First-principles data

| formula | space group | case | theory | remark | result | experiment |
|---|---|---|---|---|---|---|
| GaNi2 | P63/mmc | - | SCAN | doubtful | density of states within about 0.2 eV of the Fermi level 0.466 states/eV per atom | - |
| FePt | Imm2 | - | PBE | - | density of states within about 0.2 eV of the Fermi level 0.720 states/eV per atom; spin polarisation near the Fermi level -48.44 %; largest spin moment on one atom 3.017 μB | FePt (P4/mmm): ordered moment = 2.8 μB (for Fe) |
| ordered Ga0.5Al0.5 | P-3m1 | (0001)-plane biaxial strain: +1.2% | LDA | - | density of states within about 0.2 eV of the Fermi level 0.397 states/eV per atom | - |
| SbVO4 | I-4m2 | - | PBE | not the ground state | density of states within about 0.2 eV of the Fermi level 0.309 states/eV per atom; spin polarisation near the Fermi level 68.93 %; largest spin moment on one atom 1.921 μB | - |
| ZrCuSi2 | P4/nmm | -3% biaxial strain in the (001) plane | LDA (VWN) | - | density of states within about 0.2 eV of the Fermi level 0.370 states/eV per atom | - |
| alpha-AuO2F6 | - | [100] axis strained uniaxially by -1% | rev-vdW-DF2 | doubtful: the average over energy may be far from the value at the Fermi level itself, and can even change the other way | density of states within about 0.2 eV of the Fermi level 0.983 states/eV per atom | - |
| dhcp Al | P63/mmc | - | PBE | - | density of states within about 0.2 eV of the Fermi level 0.407 states/eV per atom | - |
| WSe3 | Pm-3m | - | r²SCAN | - | density of states within about 0.2 eV of the Fermi level 0.665 states/eV per atom; mean Fermi velocity 5.921 10⁵ m/s; shear modulus (Hill average) 33.76 GPa; Young's modulus (Hill average) 89.12 GPa; elastic constant C11 177.0 GPa; elastic constant C12 35.27 GPa | - |
| β-Sn | - | (001)-plane biaxial strain: +1% | PW91 | - | density of states within about 0.2 eV of the Fermi level 0.519 states/eV per atom; mean Fermi velocity 12.27 10⁵ m/s; energy relative to the unstrained cell 1.941 meV/atom; mean in-plane stress, positive in tension 0.978 GPa | - |
| InGa3N2As2 | Pm | +1% uniaxial strain along [010] | PBEsol | - | density of states within about 0.2 eV of the Fermi level 0.127 states/eV per atom | - |
| Re2Al | I4/mmm | - | SCAN | - | density of states within about 0.2 eV of the Fermi level 0.458 states/eV per atom; mean Fermi velocity 4.800 10⁵ m/s | - |
| Al3RhIr2 | P4/mmm | - | r²SCAN | doubtful | density of states within about 0.2 eV of the Fermi level 0.219 states/eV per atom | - |
| Hf3Zr2N5 | R-3m | -1% uniaxial strain along [1-100] | r²SCAN | - | density of states within about 0.2 eV of the Fermi level 0.319 states/eV per atom; energy relative to the unstrained cell 1.334 meV/atom; uniaxial stress, positive in tension -3.642 GPa | - |
| Nb2TiVSi4 | Pmm2 | - | PBEsol | - | density of states within about 0.2 eV of the Fermi level 0.489 states/eV per atom | - |
| InB3N2As2 | P3m1 | at the lattice parameters of GaB3N2As2 | LDA | - | density of states within about 0.2 eV of the Fermi level 0.182 states/eV per atom | - |
| Nb2TaC3 | P-3m1 | at the lattice parameters of TaNb2N3 | PBEsol | - | density of states within about 0.2 eV of the Fermi level 0.300 states/eV per atom | - |
| Ir6TiScB | F-43m | - | PBE | - | density of states within about 0.2 eV of the Fermi level 0.340 states/eV per atom | - |
| IrNiGeSi | Pmc21 | -1.5% uniaxial strain along [010] | r²SCAN | - | density of states within about 0.2 eV of the Fermi level 0.300 states/eV per atom | - |
| InBAsSb | R3m | - | PBEsol | - | density of states within about 0.2 eV of the Fermi level 0.353 states/eV per atom; mean Fermi velocity 8.773 10⁵ m/s | - |
| ScNbSn4 | I422 | -1.5% biaxial strain in the (110) plane | PBEsol | - | density of states within about 0.2 eV of the Fermi level 0.747 states/eV per atom; energy relative to the unstrained cell 5.150 meV/atom; mean in-plane stress, positive in tension -2.421 GPa | - |
| ZrTe2 | P-3m1 | (0001)-plane biaxial strain: -1% | PBE+D3(BJ) | - | density of states within about 0.2 eV of the Fermi level 0.349 states/eV per atom; mean Fermi velocity 5.678 10⁵ m/s; energy relative to the unstrained cell 1.795 meV/atom; mean in-plane stress, positive in tension -0.898 GPa | - |
| AuLi2AsTe4 | P-42m | - | LDA | - | density of states within about 0.2 eV of the Fermi level 0.436 states/eV per atom | - |
| HfTiW2Mo2 | Imm2 | +1% biaxial strain in the (001) plane | PBEsol | - | density of states within about 0.2 eV of the Fermi level 0.493 states/eV per atom; energy relative to the unstrained cell 2.847 meV/atom; mean in-plane stress, positive in tension 2.881 GPa | - |
| cubic LaCoO3 | Pm-3m | at 3 GPa | LDA | - | density of states within about 0.2 eV of the Fermi level 0.842 states/eV per atom; spin polarisation near the Fermi level -79.00 %; largest spin moment on one atom 1.163 μB | - |
| InCuO2 | P4mm | - | r²SCAN+rVV10 | - | density of states within about 0.2 eV of the Fermi level 0.282 states/eV per atom; mean Fermi velocity 5.817 10⁵ m/s | - |
| Ru2BaP2 | I4/mmm | - | LDA | - | density of states within about 0.2 eV of the Fermi level 0.322 states/eV per atom | - |
| MgSnSeTe | P-6m2 | - | r²SCAN+rVV10 | - | density of states within about 0.2 eV of the Fermi level 0.516 states/eV per atom | - |
| η-Cu2In | P63/mmc | - | rev-vdW-DF2 | - | density of states within about 0.2 eV of the Fermi level 0.193 states/eV per atom | - |
| Ag2Te | F-43m | at 0.5 GPa | PBE | doubtful: the average over energy may be far from the value at the Fermi level itself, and can even change the other way | density of states within about 0.2 eV of the Fermi level 0.112 states/eV per atom | - |
| Ru2CaBaO6 | Imm2 | at the lattice parameters of BaSrRu2O6 | LDA | - | density of states within about 0.2 eV of the Fermi level 0.848 states/eV per atom; spin polarisation near the Fermi level 9.54 %; largest spin moment on one atom 0.426 μB | - |
| 1T-GeSe2 | P-3m1 | on the lattice of SnSe2 | PBE | doubtful | density of states within about 0.2 eV of the Fermi level 0.294 states/eV per atom | - |
| GeBiInS4 | I-4m2 | pressurized to 2 GPa | PBEsol | - | density of states within about 0.2 eV of the Fermi level 0.087 states/eV per atom | - |